Calculations on L12 FeNi3 (Pm-3m) with r2SCAN meta-GGA yield a net magnetization of 1.31 μB/atom. As measured, it has a saturation moment per atom of 1.183 μB (magnetic induction).
With MACE-MPA-0 (machine-learned potential), we obtain for Co1 Fe2 Pd1 (No. 123) a volume of 12.9 Å3/atom.
With revPBE, we obtain for YBaCuFeO5 (P4mm) (+3% uniaxial strain along [001]) a density of states N(E) averaged over approximately E_F ± 0.2 eV of 0.213 states/eV per atom, a spin polarization around the Fermi energy of -18.54 % and a max. atomic spin moment m_s of 3.155 μ_B.
With PET-OMat-S (machine-learned potential), we obtain for As1 Ga1 P2 Se6 (No. 4) (-2% isotropic strain within the (100) plane) a volume of 26.7 Å3/atom.
Calculations on In1 Ni2 O6 Sb1 (No. 146) with DFT (PBEsol) yield a net magnetization of 0.00 μB/atom.
With EAM (force field), we obtain for Ti1 W1 (No. 65) (-0.8% isotropic strain within the (010) plane) a lowest optical phonon frequency at Γ (imaginary shown as negative) of 97.73 cm-1.
Calculations on Ni1 Pd1 Si2 (No. 99) (pressure: 1.5 GPa) with r2SCAN meta-GGA yield a density of states N(E) averaged over approximately E_F ± 0.2 eV of 0.261 states/eV per atom and a mean magnitude of the group velocity on the Fermi surface of 6.671 10⁵ m/s.
Calculations on Ga2 In1 P3 (No. 119) (ε_[100] = -2.4%, uniaxial) with rVV10 yield a calculated E_g of 0.94 eV.
With LAK, we obtain for Hf4 S1 Se7 (No. 8) (+2.4% biaxial strain in (100), no Poisson relaxation) (remark: doubtful) an electron effective mass of 0.61 m0.
Calculations on tetragonal STO (No. 140) with DFT-LDA (remark: doubtful: it includes the strain energy of another functional's geometry) yield an E_form of -3.53 eV atom⁻¹. In the lab, SrTiO3 (cubic, Pm-3m) shows a formation enthalpy of -1670.7 kJ/mol (298 K).
With DFT (PBEsol), we obtain for HgSO4 (Pmn21) a compression modulus of 64 GPa.
With PET-OMat-S (machine-learned potential), we obtain for nickel (No. 139) an ω_max(Γ) of the simulation cell of 292.2 cm-1.
With DFT (PBEsol), we obtain for silicon dioxide (No. 180) an E − E(Ima2) of 3.82 meV/atom.
With SevenNet-0 (machine-learned potential), we obtain for Ba3 Cd3 Ge2 Si1 (No. 155) a volume of 31.4 Å3/atom.
Calculations on Cu2 O5 Zn3 (No. 160) with SevenNet-0 (machine-learned potential) yield a Voigt–Reuss–Hill shear modulus of 26.18 GPa, a VRH Young's modulus of 73.48 GPa, an elastic stiffness constant C11 of 182.3 GPa, an elastic stiffness constant C12 of 116.4 GPa, an elastic stiffness constant C13 of 92.35 GPa and an elastic stiffness constant C33 of 177.6 GPa.
With DFT (PBEsol), we obtain for Li1 Na1 Te2 (No. 194) (-0.75% isotropic strain within the (0001) plane) an E(ε) − E(0) of 0.621 meV/atom and an average in-plane normal stress (+ tensile, − compressive) of -0.435 GPa.
Calculations on ScVAs3I3 (Pm) (-1.2% biaxial strain in the (001) plane) with DFT-LDA yield a density of states N(E) averaged over approximately E_F ± 0.2 eV of 0.547 states/eV per atom, a spin polarization around the Fermi energy of 69.81 % and a max. atomic spin moment m_s of 2.406 μ_B.
Calculations on As2 O7 V2 (No. 14) with r2SCAN meta-GGA yield a net magnetization of 0.00 μB/atom.
Calculations on Mg2PI (P3m1) with DFT (PBEsol) yield a lowest optical phonon frequency at Γ (imaginary shown as negative) of 50.92 cm-1.
Calculations on Cd3 Se1 Te3 Zn1 (No. 160) with HSE06 hybrid DFT yield a calculated minimum direct energy gap of 1.232 eV.
With HSE06 hybrid DFT, we obtain for a freestanding sheet of germanium monoselenide a calculated E_g of 1.35 eV.
Calculations on Hf2 O6 Ti1 (No. 164) with DFT (PBEsol) yield an E_form of -3.27 eV atom⁻¹.
With DFT (PBEsol), we obtain for O8 Si3 Sn1 (No. 143) a volume of 17.6 Å3/atom.
Calculations on Si1 Sn1 (No. 119) with DFT (PBE) yield a volume of 27.6 Å3/atom.
Calculations on CsCl-type CsBr (Pm-3m) with DFT (PBEsol) yield a Hill-averaged Poisson ratio of 0.250, a polycrystalline longitudinal sound velocity of 2.485 km s⁻¹, a transverse sound velocity v_t of the polycrystalline aggregate of 1.434 km s⁻¹ and a Debye temperature from elastic constants of 140.6 K. Experiment gives CsBr (Pm-3m) a Poisson's ratio of 0.266 (CsCl structure, polycrystal, 298 K, Voigt-Reuss-Hill average of single-crystal constants, from single-crystal elastic constants), a longitudinal speed of sound of 2.491 km/s (CsCl type, single crystal, 286 K, Hill average of single-crystal constants, ultrasonic pulse), a transverse speed of sound of 1.413 km/s (CsCl type, single crystal, 286 K, Hill average of single-crystal constants, ultrasonic pulse) and a Debye temperature of 136 K (from elastic constants).
With DFT-LDA, we obtain for O3 Ti1 V1 (No. 161) (remark: not the ground state) a net magnetization of 0.24 μB/atom.
With SevenNet-l3i5 (machine-learned potential), we obtain for Ag1 C2 K1 Mo2 (No. 187) a Voigt–Reuss–Hill shear modulus of 36.53 GPa, a VRH Young's modulus of 97.10 GPa, an elastic stiffness constant C11 of 160.0 GPa, an elastic stiffness constant C12 of 87.73 GPa, an elastic stiffness constant C13 of 48.11 GPa and an elastic stiffness constant C33 of 167.8 GPa.
With DFT (PBE), we obtain for C1 N1 Ti1 W1 (No. 160) (pressure: 12 GPa) a calculated E_g of 0.00 eV.
Calculations on Ge3 Pb1 Sn4 (No. 6) with DFT (PBEsol) yield a volume of 30.8 Å3/atom.
With DFT (PBEsol), we obtain for L12 Au3Ag (Pm-3m) a compression modulus of 160 GPa.
Calculations on Ga1 In1 Sb2 (No. 156) (+2% biaxial strain in (0001), no Poisson relaxation) with DFT (PBE) yield a density of states N(E) averaged over approximately E_F ± 0.2 eV of 0.032 states/eV per atom.
Calculations on K4ZnCSe (R3m) (-3% biaxial strain in the (0001) plane) with DFT (PBE) yield a calculated E_g of 0.00 eV.